CrTiP (P-62m), +1.6% (0001) biaxial strain by PET-OMat-S (machine-learned potential) → atomic volume 13.0 Å3/atom; vs measured: unstrained CrTiP (P-62m): volume 12.96 Å³/atom (diffraction)
FeLaSrBaO6 (F-43m) by PBEsol (remark: not the ground state) → atomic volume 14.2 Å3/atom
In2AsP (P4/mmm) by PBEsol (remark: doubtful) → average vF 6.789 10⁵ m/s
C2N2O (Cmce) by HSE06+D3 → theoretical electronic band gap 6.54 eV
NiO (I4/mmm), all spins aligned parallel by LDA → near-Fermi-level density of states (DOS, window half-width ≈ 0.4 eV) 1.010 states/eV per atom, highest spin moment of any atom 0.005 Bohr magnetons, spin polarization near the Fermi level -5.86 %; vs measured: NiO (Fm-3m): ordered moment 2.2 μB (for Ni, 300 K, magnetic X-ray scattering)
Sn2AuSb3 (Cc) by HLE17 → near-Fermi-level density of states (DOS, window half-width ≈ 0.4 eV) 0.193 states/eV per atom
HfTiZn4Al6 (I-42m) by r2SCAN+D3(BJ)-ATM → atomic volume 16.5 Å3/atom
Sn4Au2PdCo (C2/m), -0.8% (100) biaxial strain by SevenNet-l3i5 (machine-learned potential) → atomic volume 20.9 Å3/atom
Na2ZnSnTe4 (I-4) by HSE06 → theoretical electronic band gap 2.03 eV
ScNaSe2 (P63/mmc) by PET-OMAD-S (machine-learned potential) → c44 16.09 GPa, Poisson's ratio from the Hill-averaged bulk and shear moduli 0.286, aggregate compressional wave velocity VP 4.298 km s⁻¹, polycrystalline transverse sound velocity 2.351 km s⁻¹, Debye temperature (elastic) 275.4 K
AlAgS2 (P3m1), under uniaxial strain of -1% in the [11-20] direction by PET-OMat-S (machine-learned potential) (remark: doubtful: this method may have relaxed the cell to another structure than the given one) → strain energy per atom 0.005 meV per atom, applied uniaxial stress (σ > 0 for tension) -0.405 GPa
Sc4P3S (Cmmm), +0.8% (100) biaxial strain by r2SCAN → largest Sc–ligand distance in the first coordination shell 2.692 Å, strain perpendicular to the (100) plane -0.454 %
C7H5IO2 (P21) by HSE06+D3(BJ) → theoretical electronic band gap 3.14 eV
CoTa4Ti5 (P4/mmm) by PBEsol → ρ_calc 10.56 g cm⁻³, mean distance to the closest neighbouring atom 2.740 Å, lattice parameter a 3.062 Å, c-axis lattice parameter 17.14 Å, average Ti-site bond length (first coordination sphere) 2.768 Å
Au3Cr5 (P4/mmm) by MACE-MPA-0 (machine-learned potential) → lowest zone-center optical phonon frequency (negative if imaginary) 56.07 cm-1
CoFe4Ta5 (P4/mmm) by PET-OMat-S (machine-learned potential) → c44 63.18 GPa, Poisson's ratio from the Hill-averaged bulk and shear moduli 0.366, aggregate compressional wave velocity VP 4.588 km s⁻¹, polycrystalline transverse sound velocity 2.111 km s⁻¹, Debye temperature (elastic) 291.1 K